1. YRu3AlSn in P6/mmm, No. 191: MACE-MPA-0 (machine-learned potential) formation energy -0.25 eV per atom
2. ordered Hg0.75Mg0.25S0.5Se0.5 in Cmm2, No. 35: TM (remark: doubtful: it includes the strain energy of another functional's geometry) formation energy -0.42 eV per atom
3. PdPtSn2S6 in Cm: r2SCAN+rVV10 formation energy -0.48 eV per atom
4. Ru2NiAl in P4/mmm: RPA@r2SCAN formation energy -0.22 eV per atom
5. La3Al15Ge5O37 in Cc: HSE formation energy -2.74 eV per atom
6. Mg2LiCd3Cu2 in C222, No. 21: SevenNet-l3i5 (machine-learned potential) formation energy -0.06 eV per atom
7. BaRhF6 in R-3m, No. 166: AM05 (remark: doubtful: it includes the strain energy of another functional's geometry) formation energy -2.52 eV per atom
8. Mn4SSe3 in Amm2: GGA-PBEsol (remark: not the ground state) formation energy -0.22 eV per atom
9. IrGa in Pnma, No. 62: HSE (remark: doubtful: it includes the strain energy of another functional's geometry) formation energy -0.43 eV per atom [experiment: IrGa (Pm-3m): formation enthalpy = -86.6 kJ/mol (give or take 0.019, by direct synthesis calorimetry)]
10. TlFeCl6 in R-3, No. 148: MS0 formation energy -0.71 eV per atom
11. V6Ga2C in I4/mmm: GGA-PBEsol formation energy -0.31 eV per atom
12. Sc4AgNi2Zn in R-3m, No. 166: r²SCAN formation energy -0.38 eV per atom
13. Ni2PtAl5 in Imm2, No. 44: BEEF-vdW formation energy -0.50 eV per atom
14. RhCo in Pm-3m, No. 221: GGA-PBEsol formation energy 0.22 eV per atom
15. ordered VSnS3.5Se0.5 in P3m1, No. 156: r²SCAN (remark: doubtful: it includes the strain energy of another functional's geometry) formation energy -0.69 eV per atom
16. Sn2HfSe5S in Cm, No. 8: LDA (remark: doubtful: it includes the strain energy of another functional's geometry) formation energy -0.67 eV per atom